Computed values

When NaCl-type GaTe (+2.25% biaxial strain in the (001) plane, other dimensions held) is calculated with PET-MAD-S 1.6 (machine-learned potential), the lowest Γ-point phonon frequency excluding acoustic modes (imaginary reported as negative) is 19.29 1/cm. We ran PBEsol on Y3SbTe2 in Immm and found that its lowest Γ-point phonon frequency excluding acoustic modes (imaginary reported as negative) is 45.28 1/cm. When Lu$_{2}$AsBi in R$\bar{3}$m, no. 166 (-1.2% biaxial strain in the (0001) plane) is calculated with CHGNet 0.3.0 (machine-learned potential) (remark: doubtful: it relaxed to a cell whose proportions differ from the given one's by over 8%; without LO-TO splitting), the highest-frequency Γ mode without LO–TO splitting is 150 1/cm. We ran HSE06 on ordered Mo$_{0.25}$W$_{0.75}$O$_{3}$ in Pm, no. 6 (+1.6% biaxial strain in the (001) plane) and found that its lowest Γ-point phonon frequency excluding acoustic modes (imaginary reported as negative) is -211.2 1/cm. We ran PET-OMAD-S (machine-learned potential) on NbIrSi in F$\bar{4}$3m, no. 216 and found that its bulk modulus K is 178 GPa. When MoRuRhPt in Pmmm, no. 47 is calculated with PBEsol, the bulk modulus K is 314 GPa. When B$_{4}$PAsSb$_{2}$ in Pmm2, no. 25 (at 2 GPa) is calculated with B3PW91, the theoretical minimum direct energy gap is 1.407 eV. When HgGaAlS$_{3}$Se in P1, no. 1 is calculated with HSE06, the theoretical energy band gap is 2.58 eV. We ran r2SCAN on BaSr$_{2}$Te$_{3}$ in P$\bar{3}$m1, no. 164 and found that its elastic constant C$_{33}$ is 53.41 GPa, its elastic constant C$_{44}$ is 27.59 GPa, its ν (Hill average) is 0.244, its polycrystalline P-wave velocity is 3.548 km s⁻¹, its isotropic aggregate V$_{S}$ is 2.064 km s⁻¹ and its θ$_{D}$ from the mean sound velocity is 199.7 K. We ran r2SCAN+rVV10 on ZrSnS$_{3}$Se in P3m1, no. 156 and found that its lowest Γ-point phonon frequency excluding acoustic modes (imaginary reported as negative) is 25.48 1/cm. We ran rVV10 on MgCdZn$_{2}$O$_{4}$ in Pmm2, no. 25 and found that its D$_{calc}$ is 5.170 g/cm3, its mean nearest-neighbor separation is 2.018 angstrom, its length of lattice vector a is 3.343 angstrom, its b lattice parameter is 6.770 angstrom, its length of lattice vector c is 4.705 angstrom and its average distance from the Cd site to its 4 nearest neighbors is 2.213 angstrom. When SiC in P$\bar{4}$m2, no. 115 is calculated with SCAN, the average DOS within approximately ±0.2 eV of the Fermi level is 0.231 states/eV per atom. We ran PET-MAD-S 1.6+D3(BJ) (machine-learned potential) on zinc-blende BeSe and found that its enthalpy of formation is -0.93 eV/atom. When CaSnTe$_{2}$ in P4/mmm, no. 123 is calculated with RPA@r2SCAN, the enthalpy of formation is -1.06 eV/atom. We ran HSE06+D3(BJ) on 1T-NbSe$_{2}$ in P$\bar{3}$m1, no. 164 (+1.8% shear strain between [11-20] and [0001]) and found that its theoretical energy band gap is 0.00 eV. Experiment gives unstrained NbSe2 (trigonal prismatic polymorph) a band gap of 0 eV (a metal, no gap). We ran LDA on CaYPd$_{4}$Zn$_{2}$ in P$\bar{6}$m2, no. 187 (remark: doubtful: it includes the strain energy of another functional's geometry) and found that its enthalpy of formation is -0.69 eV/atom. When Sr$_{2}$CuAuO$_{4}$ in P4/mmm, no. 123 is calculated with r2SCAN, the lowest Γ-point phonon frequency excluding acoustic modes (imaginary reported as negative) is 74.37 1/cm. We ran HISS+SOC on La$_{2}$Rh$_{3}$Au in R$\bar{3}$m, no. 166 and found that its theoretical energy band gap is 0.00 eV. We ran SevenNet-l3i5 (machine-learned potential) on Ga7N2P5 in R3m and found that its mean atomic volume is 18.2 Å³ per atom. We ran r2SCAN on Cu2IrMg in P4/mmm and found that its mean atomic volume is 13.3 Å³ per atom. When KTl2InBr4 in P2/m (-0.8% biaxial strain in the (100) plane) is calculated with PBEsol (remark: without LO-TO splitting), the highest-frequency Γ mode without LO–TO splitting is 120 1/cm. When Bi$_{2}$Te$_{2}$Se in Cm, no. 8 is calculated with r2SCAN+D3(BJ), the enthalpy of formation is -0.32 eV/atom. Experimentally, Bi2Te2Se (R-3m) has a formation enthalpy of -102 kJ/mol, or -0.211 eV per atom (at 298 K, by electromotive force measurements). When Fe$_{5}$Ga in Cmmm, no. 65 (-0.8% biaxial strain in the (001) plane) is calculated with PBEsol, the average DOS within approximately ±0.2 eV of the Fermi level is 0.855 states/eV per atom, the spin polarization near E$_{F}$ is -8.62 %, the largest local spin magnetic moment μ$_{spin}$ is 2.303 Bohr magnetons, the elastic strain energy is 0.609 meV/atom and the mean in-plane normal stress in the tension-positive convention is -1.213 GPa. We ran HSE06 on AgAu$_{2}$Cu$_{2}$ in C2/m, no. 12 and found that its average DOS within approximately ±0.4 eV of the Fermi level is 0.220 states/eV per atom, its maximum zone-centre vibrational frequency of the computational cell is 165.7 1/cm and its formation energy referenced to the C2/m phases of Au$_{3}$Cu$_{2}$ and Ag$_{3}$Cu$_{2}$ is -23.88 meV/atom.